Calculated properties

Q: What does PBE give for a sheet of Sb2Se2Te?
A: The average in-plane Young's modulus of the sheet is 58.37 N/m.

Task: estimate the SevenNet-l3i5 (machine-learned potential) result for Au₂AgGa (P-6m2) (remark: doubtful: it relaxed to a cell whose proportions differ from the given one's by over 8%; without LO-TO splitting).
Answer: highest phonon wavenumber at q = 0 (without LO–TO splitting) 176 1/cm

Task: estimate the PBEsol result for a sheet of CdSiSeTe2 (-0.5% uniaxial strain in its plane, at right angles to a shortest lattice vector) (remark: doubtful).
Answer: electronic density of states near the Fermi level (within about 0.2 eV) 0.359 states/eV per atom

Task: estimate the MACE-MPA-0 (machine-learned potential) result for YSn₂ (Fd-3m) (remark: without LO-TO splitting).
Answer: highest phonon wavenumber at q = 0 (without LO–TO splitting) 184 1/cm

Task: estimate the WC result for Y₂In₅N₇ (R-3m).
Answer: me* 0.12 mₑ

In experiments on SnO2 (P42/mnm), the volume is 11.92 Å³/atom (diffraction).
Task: estimate the RPBE+D3 result for tin(IV) oxide (P6₂22).
Answer: volume 23 Å³ per atom

Q: What does revPBE give for GaAlP2 (P3m1)?
A: The C33 is 165.1 GPa, the C44 is 38.34 GPa, the Poisson's ratio (Voigt–Reuss–Hill average) is 0.250, the empirical Vickers hardness estimate is 7.005 GPa, the longitudinal wave speed cL in a polycrystal is 6.735 km s⁻¹ and the transverse sound velocity vt of the polycrystalline aggregate is 3.888 km s⁻¹.

Q: What does PBE give for Rb3K3Au2O2 (P-4m2) (+1.2% uniaxial strain along [110])?
A: The energy difference ΔE with respect to the unstrained lattice is 0.292 meV per atom and the uniaxial stress (+ tensile, − compressive) is 0.279 GPa.

Task: estimate the PBE+D3(BJ) result for ordered InSe₀.₅S₀.₅ (Pm) (ε_[100] = -2%, uniaxial).
Answer: computed Eg (direct) 0.632 eV

Q: What does PBEsol give for ScYO₃ (P3m1)?
A: The computed Eg (direct) is 3.880 eV.

Q: What does PBEsol give for Na₆CO (P-6m2)?
A: The volume is 18 Å³ per atom.

Q: What does r²SCAN+rVV10 give for LuCo₄B (P6/mmm) (NSP calculation)?
A: The electronic density of states near the Fermi level (within about 0.4 eV) is 1.271 states/eV per atom.

Task: estimate the r2SCAN result for ordered In₀.₅Ga₀.₂₅Al₀.₂₅N (Cm).
Answer: theoretical density 6.071 g cm⁻³, average nearest-neighbor distance ⟨dNN⟩ 1.976 angstrom, length of lattice vector a 11.02 angstrom, unit-cell parameter b 3.314 angstrom, lattice parameter c 5.813 angstrom and angle between the a and c axes of the conventional cell 99.88 deg

Q: What does PBEsol give for La2ScTl9 (P-3m1)?
A: The volume is 26 Å³ per atom.

Q: What does r2SCAN give for Cs₂Sn₂PtS₄ (Fmmm)?
A: The enthalpy of formation is -0.7 eV atom⁻¹.

Q: What does WC give for LaZn2AlAs (P4/nmm)?
A: The electronic density of states near the Fermi level (within about 0.2 eV) is 0.315 states/eV per atom.

Q: What does PBEsol give for palladium monoselenide (P4₂/m) (ε_[100] = -2%, uniaxial)?
A: The electronic density of states near the Fermi level (within about 0.4 eV) is 0.224 states/eV per atom, the energy difference ΔE with respect to the unstrained lattice is 1.684 meV per atom and the uniaxial stress (+ tensile, − compressive) is -1.317 GPa.

Q: What does PBEsol give for AgCuTl₂S₄ (I-4)?
A: The softest optical mode frequency at q = 0 (negative if unstable) is 45.54 1/cm.

Q: What does PBE+D3(BJ) give for MoSSe (P3m1) (ε_biax = +0.75% in the (0001) plane)?
A: The me* is 0.61 mₑ.

Q: What does PBE give for Mn₆Ni₆C (Fd-3m)?
A: The highest spin moment of any atom is 3.090 Bohr magnetons.

Q: What does MACE-MPA-0+D3(BJ) (machine-learned potential) give for MgSn₃O₄ (P4mm) (P = 4 GPa)?
A: The volume is 16 Å³ per atom.

Task: estimate the PBE result for ScCu₂InO₄ (P-3m1).
Answer: volume 14 Å³ per atom

Q: What does PBE give for HfCoSi (F-43m) (P = 16 GPa)?
A: The electronic density of states near the Fermi level (within about 0.2 eV) is 1.359 states/eV per atom, the average Fermi velocity is 1.766 10⁵ m/s, the spin polarisation near the Fermi level is -27.35 % and the highest spin moment of any atom is 0.406 Bohr magnetons.

Task: estimate the r2SCAN result for La₂MgPb (P6₃/mmc).
Answer: electronic density of states near the Fermi level (within about 0.2 eV) 0.700 states/eV per atom

Task: estimate the PBE0@PBE result for Pb2TeSeO6 (Pm) (-1% uniaxial strain along [010]).
Answer: computed Eg (direct) 4.381 eV

In the lab, PbSe (clausthalite, Fm-3m) shows a formation enthalpy of -103.2 kJ/mol (298 K).
Task: estimate the MACE-MPA-0 (machine-learned potential) result for lead monoselenide (Cmcm) (remark: doubtful: it includes the strain energy of another functional's geometry).
Answer: enthalpy of formation -0.5 eV atom⁻¹

Q: What does PET-OMat-S (machine-learned potential) give for Hf₂TiN₃ (I4/mmm) ([110]–[001] shear strain: +1.5%)?
A: The energy difference ΔE with respect to the unstrained lattice is 0.905 meV per atom and the shear component of the stress tensor is 1.714 GPa.

Q: What does PBEsol give for ReNiBi (F-43m) (remark: doubtful)?
A: The highest spin moment of any atom is 1.966 Bohr magnetons.

Measurements on SnSSe (alloy, P-3m1) find a band gap of 1.59 eV (nanostructure, diffuse reflectance).
Task: estimate the r²SCAN+rVV10 result for SnSSe (P-3m1).
Answer: computed band gap Eg 0.9 eV

Task: estimate the r2SCAN result for Ba₂TiSnO₆ (P4/mmm) (remark: doubtful: it includes the strain energy of another functional's geometry).
Answer: enthalpy of formation -2.9 eV atom⁻¹

Task: estimate the PBE result for ordered Sn₀.₅Ge₀.₅O₂ (Cmmm) ([100]–[001] shear strain: +2.25%).
Answer: energy difference ΔE with respect to the unstrained lattice 2.211 meV per atom and shear component of the stress tensor 2.714 GPa

Q: What does SevenNet-0 (machine-learned potential) give for TiTaNbC₃ (P-3m1) (P = 4 GPa)?
A: The volume is 11 Å³ per atom.